According to MACE-MPA-0 (machine-learned potential), a neutral Zn vacancy in LaPd2Zn (P63/mmc) (32-atom cell, from the pure elements) has a formation energy of 1.6 eV. At the SCAN level, Al$_3$Ga$_3$P$_2$As$_3$Sb (Cm) shows a hole mass (harmonic mean over directions) of 0.232 m_e. At the r²SCAN level, a neutral O vacancy (next to 1 Ta and 2 Y) in yttrium orthotantalate (YTaO$_4$) (I-4m2) (calculated in a cell of 30 atoms) (remark: doubtful) shows a net spin moment of the cell of 0.222 μB and a largest spin moment on one atom of 0.032 μB. According to r2SCAN+rVV10, Rb$_2$MnS$_2$ (Ibam) (remark: not the ground state) has a largest spin moment on one atom of 4.218 μB. According to PBE, NiFe(11-20) surface (R-3m) (thickness t = 8.8 Å) has a mean distance to the nearest neighbour of 2.448 Å, a distance between the film's outermost nuclei of 7.506 Å and a shortest distance between two atoms of 2.411 Å. According to PBE, Zr$_2$TiSiO$_8$ (I-4m2) has a lattice constant a of 6.769 Å, a lattice constant c of 6.225 Å, a density of 4.499 g/cm³, a mean distance to the nearest neighbour of 1.797 Å and a mean distance from Zr to its 8 nearest neighbours of 2.237 Å. At the r²SCAN level, TaNiB$_2$(001) surface (Pnma) (thickness t = 8.1 Å) shows a surface energy of 3.1 J/m2. At the PBEsol level, ZrMo$_2$N$_3$ (Cmc2$_1$) shows a density of states within about 0.4 eV of the Fermi level of 0.303 states/eV per atom. At the PBE level, a neutral C vacancy (site 2 of 3) in Si$_5$C$_3$Ge$_2$ (P3m1) (calculated in a cell of 30 atoms) shows a mean outward shift of the defect site's first shell of neighbours of -0.259 Å and a largest shift of a host atom of 1.394 Å. Measurements on GeS0.5Se0.5 (alloy, Pnma) find an ionisation energy of 5.6 eV (XPS). At the HSE06@PBE level, a two-dimensional structure of ordered GeS$_{0.5}$Se$_{0.5}$ (Pmc2$_1$) (2L) (remark: doubtful) shows an ionization potential of 4.8 eV. At the PBEsol level, a (001) film of NiSi (about 8 Å thick) shows a density of states within about 0.2 eV of the Fermi level of 0.528 states/eV per atom. According to PBEsol, a neutral Ni-on-Si antisite in VNiSi (F-43m) (24-atom cell) has a mean outward shift of the defect site's first shell of neighbours of 0.092 Å and a largest shift of a host atom of 0.092 Å. At the revTPSS level, the (100) surface of YSc2InN4 (I-4m2) (11.6 Å film) shows an electron affinity of 2.5 eV. According to PBE, a (11-20)-oriented surface of europium digermanide (EuGe$_2$) (P6/mmm) (thickness t = 11.0 Å) has a surface energy of 0.5 J/m2. At the PBE level, ordered Cs$_{0.5}$K$_{0.5}$F(110) surface (P4/mmm) (thickness t = 11.7 Å) shows an electron affinity of 0.8 eV. According to r²SCAN, the (0001) surface of TiGe (P63/mmc) (7.6 Å film) has an electron affinity of 4.4 eV. According to LDA, a two-dimensional structure of MnFePBr (Pmm2) (layer count 1) has a magnetic moment of 1.0 μB/atom. At the r²SCAN level, a F dopant on a C site (next to 4 Mo and 2 W) in WMoC (Pnc2) (25% F doping) shows a lattice constant a of 5.302 Å, a lattice constant b of 4.723 Å, a lattice constant c of 6.232 Å, a mean distance from the doped site to its 6 nearest neighbours of 2.315 Å and a change in volume per atom of 4.271 %. At the r²SCAN level, Mg$_3$Zn$_2$CdTe$_6$(10-10) surface (P31m) (thickness t = 13.4 Å) shows an electron affinity of 3.4 eV. At the LDA level, a Te dopant on an As site (next to 3 Ga and 1 In) in InGaPAs (Cm) (25% Te doping) shows a computed gap between filled and empty levels of 0.000 eV. At the PBE level, Hf2Ti2NbN5 (Imm2) shows a density of states within about 0.2 eV of the Fermi level of 0.424 states/eV per atom. According to PET-MAD-S 1.6 (machine-learned potential), a neutral N interstitial in ScTi3N4 (Pm-3m) (32-atom cell, from the pure elements) has a formation energy of 3.7 eV. At the LDA level, a two-dimensional structure of Nb$_3$S$_3$TeSe$_2$ (remark: doubtful: the cell and its end members may not have kept one structure) shows an energy of mixing from NbSSe and NbSTe as such sheets of -3.538 meV/atom. At the WC level, the (10-10) surface of NiAs-type CrSb (P63/mmc) (13.7 Å film) shows a magnetic moment of 1.4 μB/atom. According to SCAN, TaAs (I41md) (remark: doubtful: it includes the strain energy of another functional's geometry) has a formation energy of -0.6 eV/atom. According to SevenNet-0 (machine-learned potential), Co$_3$NiB$_2$ (Fmm2) has a lowest optical phonon at the zone centre (negative if imaginary) of -198.8 cm⁻¹. When InAs (F-43m) is measured, the surface energy is 0.43 J/m² (single crystal, (110) face, indentation). At the LDA level, wurtzite indium monoarsenide(10-10) surface (thickness t = 11.3 Å) (remark: doubtful: it includes the strain energy of another functional's geometry) shows a surface energy of 0.5 J/m2. According to PBE+SOC, GaAl$_2$PAs$_2$(010) surface (Imm2) (thickness t = 12.0 Å) has an ionization potential of 5.2 eV. According to MACE-MPA-0 (machine-learned potential), In$_2$AlGaO$_6$ (Cm) has a bulk modulus of 132 GPa. According to PBEsol, NiCu$_5$(010) surface (C2/m) (thickness t = 11.3 Å) has a surface energy of 1.9 J/m2. At the PET-OMAD-S (machine-learned potential) level, YScIn$_2$N$_4$(010) surface (C2/m) (thickness t = 6.7 Å) shows a surface energy of 1.9 J/m2. At the PET-OMAD-S (machine-learned potential) level, an Al dopant on a Ge site (site 2 of 2) in GeSi$_5$ (P3m1) (site fraction 1/6) shows a substitution energy of 0.8 eV.